{"compound": "TaMo8", "space_group": "#139", "system": "under biaxial strain of +1.5% in the (100) plane", "method": "PBEsol", "calculated bandgap [eV]": 0.00}
{"compound": "Ba2SrIn2As4", "space_group": "#12", "method": "r²SCAN", "direction-averaged hole mass mh (harmonic mean) [m0]": 0.613}
{"compound": "Fe4Co8Ga3Si", "space_group": "#221", "method": "PET-OMat-S (machine-learned potential)", "polycrystalline longitudinal elastic wave velocity vl [km/s]": 6.040, "transverse sound velocity vt of the polycrystalline aggregate [km/s]": 3.186, "Debye temperature from elastic constants [K]": 468.7}
{"compound": "Ag2PdSe2", "space_group": "Immm", "method": "r²SCAN", "near-Fermi-level density of states (DOS, window half-width ≈ 0.2 eV) [states/eV per atom]": 0.383}
{"compound": "Al3P2As", "space_group": "#71", "method": "SevenNet-l3i5 (machine-learned potential)", "V/N [Å^3/atom]": 16.8}
{"compound": "HfPSe", "space_group": "#71", "method": "PBEsol", "formation enthalpy [eV per atom]": -1.19}
{"compound": "HfO2", "space_group": "#137", "method": "HSE06", "remark": "doubtful: two programs disagree under PBEsol", "nearest-neighbor distance averaged over all atoms [Å]": 2.053, "minimum first-shell distance around O [Å]": 2.053, "maximum first-shell O–neighbour separation r_max [Å]": 2.053}
{"compound": "SrAu3Ga2", "space_group": "#191", "method": "PBEsol", "remark": "without LO-TO splitting", "top zone-centre optical mode [cm⁻¹]": 197}
{"compound": "C9H7N5", "space_group": "#2", "method": "HSE06+D3", "calculated bandgap [eV]": 4.79}
{"compound": "KZn2BO3F2", "space_group": "#155", "method": "PBEsol", "bulk modulus B0 [GPa]": 23}
{"compound": "ordered Mg0.25Zn0.75Se", "space_group": "#9", "method": "r²SCAN", "formation enthalpy [eV per atom]": -0.99}
{"compound": "Au3Ga3Se4Te2", "space_group": "#8", "system": "with the lattice vectors of In3Ga3Se4Te2", "method": "HSE06+D3(BJ)", "calculated bandgap [eV]": 0.00}
{"compound": "La2Cu2O5", "space_group": "#55", "system": "under biaxial strain of +1.2% in the (001) plane", "method": "r²SCAN", "V/N [Å^3/atom]": 12.6, "experiment": "unstrained La2Cu2O5 (Pbam): volume = 12.52 Å³/atom (296 K, diffraction)"}
{"compound": "TaIrCuIn", "space_group": "#216", "method": "HSE06", "remark": "doubtful: it includes the strain energy of another functional's geometry", "formation enthalpy [eV per atom]": -0.34}
{"compound": "ordered In0.25Ga0.75Se", "space_group": "#160", "system": "with the lattice vectors of InGa3S4", "method": "HSE06+D3", "nearest-neighbor distance averaged over all atoms [Å]": 2.456, "average distance from the Se site to its 3 nearest neighbors [Å]": 2.457}
{"compound": "ZnB2O4", "space_group": "#87", "method": "PBEsol", "CBM effective mass [m0]": 0.62}
{"compound": "ordered Cs0.5K1.5S", "space_group": "#115", "method": "vdW-DF-C09", "minimum optical phonon frequency ω_min at the Γ point (imaginary modes negative) [cm⁻¹]": 58.62}
{"compound": "In5NAs2Sb2", "space_group": "R3m", "method": "HSE06", "formation enthalpy [eV per atom]": 0.01}
{"compound": "NbZn2Sn", "space_group": "#123", "method": "optB88-vdW", "formation enthalpy [eV per atom]": 0.03}
{"compound": "rutile TaO2", "space_group": "P42/mnm", "method": "PBEsol", "formation enthalpy [eV per atom]": -2.63}
{"compound": "Na2ScH5", "space_group": "#123", "method": "PET-OMAD-S (machine-learned potential)", "V/N [Å^3/atom]": 15.7}
{"compound": "CsBiS2", "space_group": "#160", "system": "with the lattice vectors of CsBiSe2", "method": "PBEsol", "bulk modulus B0 [GPa]": 23}
{"compound": "ZrTlAl2", "space_group": "P4/mmm", "method": "HSEsol+SOC", "elastic stiffness constant C33 [GPa]": 158.6, "elastic stiffness constant C44 [GPa]": 42.16, "Poisson's ratio (Voigt–Reuss–Hill average)": 0.354}
{"compound": "Zr6N", "space_group": "#162", "method": "PBEsol", "calculated bandgap [eV]": 0.00}
{"compound": "O", "space_group": "Cmcm", "system": "started as P-1", "method": "rVV10", "remark": "doubtful", "V/N [Å^3/atom]": 11.7}
{"compound": "CCl2F3I", "space_group": "#64", "system": "uniaxial [001] strain of +2.4%", "method": "SOGGA11-X", "calculated bandgap [eV]": 5.26}
{"compound": "MgAgAlSe3", "space_group": "#8", "system": "[010] axis strained by -3%, remaining dimensions unchanged", "method": "HSE06", "calculated minimum direct band gap [eV]": 1.980, "direction-averaged hole mass mh (harmonic mean) [m0]": 0.851, "total energy per atom referenced to zero strain [meV atom⁻¹]": 6.009, "applied uniaxial stress (σ > 0 for tension) [GPa]": -2.576}
{"compound": "TiCr2B4", "space_group": "Immm", "method": "MACE-MPA-0 (machine-learned potential)", "Voigt–Reuss–Hill shear modulus [GPa]": 213.3, "VRH Young's modulus [GPa]": 514.0, "Poisson's ratio (Voigt–Reuss–Hill average)": 0.205, "polycrystalline longitudinal elastic wave velocity vl [km/s]": 10.23, "transverse sound velocity vt of the polycrystalline aggregate [km/s]": 6.235, "Debye temperature from elastic constants [K]": 1007}
{"compound": "CsScH2P2O8", "space_group": "#14", "system": "uniaxial [100] strain of +1.5%", "method": "HSEsol+SOC", "remark": "doubtful: the result may have an error that comes from the set-up or the analysis", "CBM effective mass [m0]": 1.58}
{"compound": "Ga3In3P2Sb4", "space_group": "Cm", "system": "-3% biaxial strain in the (001) plane", "method": "vdW-DF-cx", "remark": "doubtful: the gap is so narrow that the bands may be crossed or inverted", "calculated minimum direct band gap [eV]": 0.020}
{"compound": "Ga4Al3P2As5", "space_group": "#44", "method": "LAK", "remark": "doubtful: it includes the strain energy of another functional's geometry", "formation enthalpy [eV per atom]": -0.55}
{"compound": "In4Cd3", "space_group": "#166", "system": "at 1.5 GPa", "method": "r²SCAN", "remark": "doubtful: the k-mesh, or the interpolation on it, may be too coarse", "cell parameter a [Å]": 5.078, "lattice parameter c [Å]": 22.89, "minimum first-shell distance around Cd [Å]": 3.078, "maximum first-shell Cd–neighbour separation r_max [Å]": 3.744}